First-principles data

DFT (r2SCAN) run on RbBaP (F-43m) finished: calculated minimum vertical band gap = 1.428 eV
MACE-MPA-0 (machine-learned potential) run on powellite (calcium molybdenum oxide), biaxially strained by +3% in the (110) plane finished: mean atomic volume = 14.3 Å³ per atom; vs measured: unstrained CaMoO4 (I41/a): volume = 12.99 Å³/atom (298 K, diffraction)
rVV10 run on ZrAs2O6F2 (P-3m1) (remark: without LO-TO splitting) finished: ω_max(Γ) = 951 cm-1
DFT (r2SCAN) run on BaSrBi10 (C2/m) (remark: doubtful: it relaxed to a cell whose proportions differ from the given one's by over 8%) finished: N(E) within ~0.4 eV of E_F = 0.425 states/eV per atom, maximum phonon frequency at Γ (simulation cell) = 128.5 cm-1
optB88-vdW run on 1T-platinum disulphide, biaxially strained by +1.5% in the (10-10) plane (remark: without LO-TO splitting) finished: ω_max(Γ) = 326 cm-1; vs measured: PtS2 (P-3m1): highest zone-centre phonon = 343 cm⁻¹ (film, Raman)
DFT (LDA) run on vacancy-ordered double perovskite Rb2WCl6 finished: N(E) within ~0.2 eV of E_F = 0.988 states/eV per atom
PET-MAD-S 1.6 (machine-learned potential) run on In3GaP3As (Cm), biaxially strained by -1.2% in the (001) plane finished: mean atomic volume = 24.6 Å³ per atom
hybrid DFT (HSE06) run on Pb4SnSe3Te2 (R3m) (remark: doubtful: the cells may differ in a second way, such as a distortion that only some of them made, so their differences needn't come from the stated change) finished: calculated bandgap = 0.74 eV
DFT (r2SCAN) run on ilmenite-type zinc metasilicate (R-3) finished: calculated bandgap = 4.72 eV
DFT (r2SCAN) run on CuNb2S5O (P1) finished: lattice constant a = 4.940 Å, length of lattice vector b = 6.038 Å, c-axis lattice parameter = 7.493 Å, ρ_calc = 3.683 g cm⁻³, average distance from each atom to its closest neighbor = 2.164 Å, longest O bond length in the first coordination shell = 2.043 Å
DFT (r2SCAN) run on Au5Ag (P-62m), +2.25% [0001]/[11-20] shear strain (remark: without LO-TO splitting) finished: ω_max(Γ) = 144 cm-1
revTPSS run on SrAuCuGe2 (I-4m2) finished: N(E) within ~0.2 eV of E_F = 0.306 states/eV per atom
DFT-PBEsol run on Ti2CuAl (P4/mmm) finished: mean atomic volume = 14.6 Å³ per atom
DFT (LDA) run on Sc2CSe (P6_3/mmc) finished: N(E) within ~0.2 eV of E_F = 0.108 states/eV per atom
CHGNet 0.3.0 (machine-learned potential) run on cubic barium lead oxide finished: mean atomic volume = 16.6 Å³ per atom; vs measured: BaPbO3 (C2/m): volume = 15.47 Å³/atom (diffraction)
HSEsol run on In2Al2NSb3 (P3m1) finished: mean atomic volume = 26.2 Å³ per atom
DFT (r2SCAN) run on Cr2Mn3Al (P4/mmm), biaxially strained by -1.5% in the (001) plane finished: mean atomic volume = 11.0 Å³ per atom
DFT (r2SCAN) run on GeAlGaO4 (Cc) finished: mean atomic volume = 14.2 Å³ per atom
SevenNet-0 (machine-learned potential) run on cadmium gallium oxide (CdGa2O4) (P-42m) finished: bulk elastic modulus = 87 GPa
DFT (r2SCAN) run on HfTiW6 (Cmmm) finished: EPC constant λ = 0.456, mean free path of electrons at 300 K = 7.760 nm
DFT (r2SCAN) run on tin dibromide (SnBr2) (C2/m) finished: calculated minimum vertical band gap = 2.329 eV; vs measured: SnBr2 (Pnma): band gap = 3.5 eV (single crystal, 300 K, optical absorption)
hybrid DFT (HSE06) run on Pb2As2STe4 (R3m) finished: calculated bandgap = 0.22 eV
r2SCAN0 run on h-boron nitride, pressurized to 4 GPa (remark: doubtful: the step to a band edge, which was taken from another method's bands, may not hold here) finished: calculated bandgap = 6.59 eV; vs measured: BN (hexagonal, P63/mmc) at ambient pressure: band gap = 5.8 eV (298 K)
DFT-PBEsol run on Ti3Ta3Al2C4 (P3m1) finished: C33 = 347.9 GPa, C44 = 160.4 GPa, polycrystalline Poisson's ratio ν (Hill average) = 0.210, longitudinal sound velocity v_l (polycrystalline) = 6.763 km/s, speed of sound (shear waves, polycrystal) = 4.098 km/s, Debye characteristic temperature from elastic data = 578.8 K